HSE06 hybrid DFT predicts that monoclinic KTiPSe5 (space group C2/m, #12) has a calculated band-gap energy of 1.72 eV. an optimally tuned hybrid predicts that rhombohedral TlTmTe2 (space group R-3m, #166) (remark: 4f levels left out) has a calculated band-gap energy of 1.31 eV. HSE06 hybrid DFT predicts that triclinic Ga2GeO5 (space group P-1, #2) has a calculated band-gap energy of 4.67 eV. evGW0 gives tetragonal MgBeTe2 (space group I-42d, #122) a calculated band-gap energy of 3.69 eV. In experiments on FeP2 (Pnnm), the band gap is 0.37 eV. HSE06 hybrid DFT predicts that marcasite-type FeP2 (space group Pnnm, #58) has a calculated band-gap energy of 1.56 eV. DD-RSH-CAM with spin-orbit coupling gives tetragonal KInTe2 (space group I4/mcm, #140) a calculated band-gap energy of 2.01 eV. HSE06 hybrid DFT predicts that tetragonal Nb2OsH2 (space group I4/mmm, #139) has a calculated band-gap energy of 0.00 eV. HSE06 hybrid DFT predicts that monoclinic In2Te5 (space group C2/m, #12) has a calculated band-gap energy of 1.10 eV. DD-RSH-CAM with spin-orbit coupling predicts that tetragonal BaLa2PtO5 (space group P4/mbm, #127) has a calculated band-gap energy of 4.38 eV. HSE06 hybrid DFT predicts that hexagonal KScS2 (space group P6_3/mmc, #194) has a calculated band-gap energy of 2.82 eV. HSE06 hybrid DFT gives trigonal Ca4Nb2O9 (space group P-3c1, #165) a calculated band-gap energy of 5.65 eV. DD-r2SCANH with spin-orbit coupling predicts that tetragonal MgHgZn2S4 (space group I-42m, #121) has a calculated band-gap energy of 3.21 eV. DD-RSH-CAM with spin-orbit coupling predicts that monoclinic Sr3Ga2As4 (space group C2/c, #15) has a calculated band-gap energy of 1.44 eV. DD-r2SCANH with spin-orbit coupling predicts that tetragonal Cd5OS4 (space group I-4m2, #119) has a calculated band-gap energy of 2.23 eV. HSE06 hybrid DFT gives SrCuScTe3 (space group Cmcm) a calculated band-gap energy of 0.96 eV. Experiment gives BiCu3S3 (P212121) an optical gap of 1.4 eV (direct forbidden Tauc fit, optical absorption). an optimally tuned hybrid with spin-orbit coupling gives wittichenite BiCu3S3 a calculated band-gap energy of 1.39 eV. HSE06 hybrid DFT predicts that Li2ZnSiTe4 (space group I-4) has a calculated band-gap energy of 2.35 eV. r2SCANh predicts that monoclinic Bi6MoO12 (space group P2_1, #4) has a calculated band-gap energy of 3.37 eV. HSE06 hybrid DFT predicts that orthorhombic La3BiO7 (space group Cmcm, #63) has a calculated band-gap energy of 2.72 eV. DD-RSH-CAM with spin-orbit coupling gives trigonal Li2ZnS2 (space group P3m1, #156) a calculated band-gap energy of 4.19 eV. HSE06 hybrid DFT predicts that trigonal Cs5AgTi6Se27 (space group P31c, #159) has a calculated band-gap energy of 1.31 eV. In experiments on GeS (Pnma), the band gap is 1.65 eV (orthorhombic, direct). r2SCAN+rVV10 gives orthorhombic GeS (space group Pnma, #62) a calculated band-gap energy of 1.29 eV. HSE06 hybrid DFT predicts that CsBi5S8 (space group C2/m) has a calculated band-gap energy of 1.59 eV. r2SCAN+rVV10 gives CaPdBi (space group Pnma) a calculated band-gap energy of 0.00 eV. HSE06 hybrid DFT predicts that trigonal MnPtAsO6 (space group P-31c, #163) has a calculated band-gap energy of 1.61 eV. r2SCAN meta-GGA predicts that olivine-type Mn2SiS4 (space group Pnma, #62) has a calculated band-gap energy of 1.43 eV. HSE06 hybrid DFT predicts that monoclinic Y2Ge2O7 (space group P2_1/c, #14) has a calculated band-gap energy of 5.89 eV. r2SCAN meta-GGA gives C15 HfNi2 (space group Fd-3m, #227) a calculated band-gap energy of 0.00 eV. HSE06 hybrid DFT gives trigonal ZnAlSbTe (space group P3m1, #156) a calculated band-gap energy of 1.49 eV. r2SCAN meta-GGA gives B2 RhAl (space group Pm-3m) a calculated band-gap energy of 0.00 eV. HSE06 hybrid DFT predicts that rhombohedral CdClF (space group R-3m, #166) has a calculated band-gap energy of 4.57 eV. Measurements on SrSnO3 (Pnma) find a band gap of 4.1 eV. HSE06 hybrid DFT gives rhombohedral SrSnO3 (space group R-3, #148) a calculated band-gap energy of 4.51 eV.